Computed values

formula, space group, case, expt., theory, remark, result
monoclinic Co2GePt2Si3, Pm, -, -, PET-OMat-S (machine-learned potential), -, minimum optical phonon frequency ω_min at the Γ point (imaginary modes negative) 84.90 1/cm
monoclinic AlGaN3Sc, C2/c, -, -, HSEsol, -, computed min. direct gap 3.486 eV
hexagonal Ga2SSe, P-6m2, -, -, r2SCAN+D3(BJ), -, computed energy gap 1.5 eV
orthorhombic Ni3Ta, Pmmn, -2.4% uniaxial strain along [001], unstrained Ni3Ta (Pmmn): volume = 12.22 Å³/atom (diffraction), EAM (force field), -, mean atomic volume 12 Å³/atom
cubic titania, Fm-3m, -, TiO2 (P42/mnm): volume = 10.38 Å³/atom (diffraction), MACE-MPA-0 (machine-learned potential), -, mean atomic volume 9 Å³/atom
rhombohedral AgHf2IrSn2, R3m, +1.6% uniaxial strain along [1-100], -, DFT (PBE), -, direction-averaged hole mass mh (harmonic mean) 0.403 m_e
NaSbSeTe, -, "ultrathin sheet, +2.4% uniaxial strain along a shortest lattice vector", -, DFT (PBEsol), -, in-plane lateral strain -1.188 %
tetragonal Mo3P (trimolybdenum phosphide), I-42m, +1.6% uniaxial strain along [100], "unstrained Mo3P (I-42m): volume = 14.46 Å³/atom (173 K, diffraction)", MACE-MPA-0 (machine-learned potential), -, mean atomic volume 14 Å³/atom
NbWS2Te2, P-6m2, -, -, rev-vdW-DF2, -, mean density of states in a window of roughly ±0.2 eV centred on EF 0.697 states/eV per atom
InB7P8, Pmm2, at 3 GPa, -, PBE+D3(BJ), -, mean atomic volume 15 Å³/atom
C, Fd-3m, -, "shear modulus = 535 GPa (diamond), Young's modulus = 1140 GPa (diamond), C11 = 1076.4 GPa (cubic, 298 K), C12 = 125 GPa (cubic, single crystal), C44 = 577.4 GPa (diamond, single crystal, Brillouin scattering), Poisson's ratio = 0.07 (diamond, 298 K)", SevenNet-l3i5 (machine-learned potential), -, Voigt–Reuss–Hill shear modulus 380.2 GPa; aggregate Young's modulus Y (VRH) 890.7 GPa; elastic stiffness coefficient c11 811.5 GPa; elastic stiffness coefficient c12 271.4 GPa; elastic stiffness coefficient c44 478.2 GPa; Voigt-Reuss-Hill Poisson ratio ν_VRH 0.171
monoclinic O8SiSn2Ti, C2/m, -, -, MACE-MPA-0 (machine-learned potential), -, minimum optical phonon frequency ω_min at the Γ point (imaginary modes negative) 82.93 1/cm
orthorhombic C2EuGdRe, Pnma, -, -, PBE+U, -, highest spin magnetic moment among all atomic sites 6.950 μ_B
Ba2SbI, P4/mmm, "+2.4% biaxial strain in the (001) plane, other dimensions held", -, PET-OMAD-S (machine-learned potential), -, "strain-induced change in total energy 9.746 meV/atom; average in-plane normal stress (+ tensile, − compressive) 1.400 GPa"
hexagonal CdO3Zn2, P6_3mc, +2.4% uniaxial strain along [0001], -, r2SCAN meta-GGA, -, computed energy gap 0.5 eV
CdZnSeTe, P3m1, +1.5% biaxial strain in the (11-20) plane, -, DFT-LDA, -, conduction-band effective mass 0.07 m_e
rhombohedral HgSeTeZn, R3m, -, -, B3LYP, -, computed min. direct gap 0.373 eV
monoclinic SiTe6Ti2, C2/m, +1% biaxial strain in the (001) plane, -, rev-vdW-DF2, doubtful, strain-induced change in total energy 1.654 meV/atom
HfSnTe4, I-4, "+2.4% biaxial strain in the (001) plane, other dimensions held", -, PBE0@PBE, -, computed min. direct gap 1.895 eV
alpha-NaS, P-62m, "+2% biaxial strain in the (0001) plane, other dimensions held", -, PBE+D3(BJ), -, computed energy gap 0.9 eV
rhombohedral MgO6Sn2Zn, R3, +1% biaxial strain in the (0001) plane, -, DFT (PBEsol), -, computed min. direct gap 1.998 eV
orthorhombic Al10Ba10InPb, Pmm2, -, -, r2SCAN meta-GGA, -, computed energy gap 0.0 eV
monoclinic As5Ga5InP, Cm, +3% biaxial strain in the (010) plane, -, GFN1-xTB (tight binding), -, "strain-induced change in total energy 15.85 meV/atom; average in-plane normal stress (+ tensile, − compressive) 3.444 GPa"
Pb2TiRuO6, I4/m, -, -, DFT (PBE), -, electronic density of states at the Fermi level N(EF) 0.262 states/eV per atom; electron spin polarization in an energy window around EF -99.59 %; highest spin magnetic moment among all atomic sites 1.355 μ_B
brannerite-type ZnV2O6, C2/m, -3.6% uniaxial strain along [010], -, DFT (PBEsol), doubtful, conduction-band effective mass 1.51 m_e
trigonal Ni2PtSi6, P-3m1, -, -, DFT (PBE), -, formation energy per atom -0.3 eV atom⁻¹
orthorhombic CNTaW, Pmm2, -, -, SCAN, -, mean density of states in a window of roughly ±0.2 eV centred on EF 0.086 states/eV per atom
monoclinic Hf2OS3, P2_1, -2.4% biaxial strain in the (100) plane, -, HSE06@PBE, -, computed energy gap 2.2 eV
trigonal AlGaInP3, P3m1, -, -, PET-OMat-S (machine-learned potential), -, Voigt–Reuss–Hill shear modulus 40.03 GPa; aggregate Young's modulus Y (VRH) 101.1 GPa; elastic stiffness coefficient c11 129.5 GPa; elastic stiffness coefficient c12 43.65 GPa; elastic stiffness coefficient c13 36.65 GPa; elastic stiffness coefficient c33 145.4 GPa
tetragonal Ba2O6SnZr, P4/mmm, -, -, rigid-ion Morse (force field), -, mean atomic volume 14 Å³/atom
PbZn2SSe2, P-3m1, -, -, r2SCAN meta-GGA, -, formation energy per atom -0.6 eV atom⁻¹
wurtzite cadmium(II) sulfide, P6_3mc, -, "CdS (F-43m): highest zone-centre phonon = 246 cm⁻¹ (film, 4.1 nm, 100 K, in situ resonant Raman)", DFT (PBEsol), without LO-TO splitting, top zone-centre optical mode 296 1/cm